DFT results

formula & symmetry & system & experimental value & theory & remark & theoretical smallest valence-to-conduction band separation at the same k-point [eV] \\
\hline
orthorhombic GaLiSe$_2$ & - & on the r2SCAN structure & band gap 3.57 eV & GLLB-SC & - & 3.68 \\
BiKSe$_2$ & R-3m & on the r2SCAN+rVV10 structure & BiKSe2 (alloy, Fm-3m): band gap 0.84 eV (diffuse reflectance) & G0W0@r2SCAN, plus r2SCAN's shift by spin-orbit coupling & - & 1.74 \\
cubic Sc2O3 & Ia-3 & on the r2SCAN structure & band gap 6.3 eV & r2SCAN0 & - & 6.84 \\
ClLiO$_4$ & Pnma & - & - & GGA-PBE & - & 5.79 \\
Te$_3$Tl$_2$ & Cc & on the r2SCAN+rVV10 structure & Te3Tl2 (C2/c): band gap 0.7 eV (single crystal, conductivity and Hall effect) & HISS & - & 1.33 \\
chalcopyrite CuGaTe$_2$ & - & on the r2SCAN+rVV10 structure & band gap 1.18 eV (chalcopyrite) & CAM-B3LYP & - & 3.70 \\
CsCl-type AuCs & - & - & - & r2SCAN+D4 & - & 1.82 \\
wittichenite (BiCu$_3$S$_3$) & - & - & BiCu3S3 (P212121): smallest direct gap 1.18 eV (film, 80 K, optical absorption onset) & BEEF-vdW & - & 0.92 \\
Cs$_2$HgSe$_8$Sn$_3$ & P2$_1$2$_1$2$_1$ & on the r2SCAN+rVV10 structure & band gap 1.96 eV (orthorhombic) & HSE06 with spin-orbit coupling & - & 1.79 \\
kosmochlor (CrNaO$_6$Si$_2$) & - & - & - & r2SCAN0 & - & 6.61 \\
monoclinic GaTe & - & on the r2SCAN+rVV10 structure & band gap 1.66 eV (298 K) & evGW0 & - & 2.05 \\
Na$_3$Li(SO$_4$)$_2$·6H$_2$O & R3c & - & - & HSE06+D3 & - & 7.26 \\
BiITe & P3m1 & on the r2SCAN+rVV10 structure & BiITe (P-3m1): band gap 0.38 eV & HSE06 with spin-orbit coupling & - & 0.46 \\
ClInS$_4$Sb$_2$ & C2/m & on the r2SCAN+rVV10 structure & band gap 1.8 eV (UV-vis diffuse reflectance) & r2SCAN0 & - & 3.02 \\
sulvanite (Cu$_3$S$_4$V) & - & - & - & HSEsol & - & 2.41 \\
perovskite O$_3$PrSc & - & on the r2SCAN structure & band gap 4.74 eV & an optimally tuned hybrid & 4f levels left out & 6.69 \\
OsSe2 & Pa-3 & - & - & HSE06, corrected for spin-orbit coupling & - & 0.61 \\
half-Heusler HfPtSn & - & - & - & B3LYP & - & 2.80 \\
NaO$_{10}$Te$_4$Y & P4$_2$/nbc & - & - & HSE06, corrected for spin-orbit coupling & - & 4.51 \\
cubic spinel CdCr$_2$O$_4$ & - & - & - & vdW-DF2 & - & 1.49 \\
CuHgO$_6$Se$_2$ & P2$_1$/c & - & - & HSEsol & - & 3.78 \\
rock-salt ClNa & Fm-3m & on the r2SCAN structure & band gap 8.75 eV (rock salt, mostly low-temperature values) & G0W0@r2SCAN & - & 8.71 \\
BiCuOSe & P4/nmm & - & - & HSE06 & - & 1.27 \\
hexagonal O$_3$Pr$_2$ & - & on the r2SCAN structure & - & B3LYP & 4f levels left out & 5.95 \\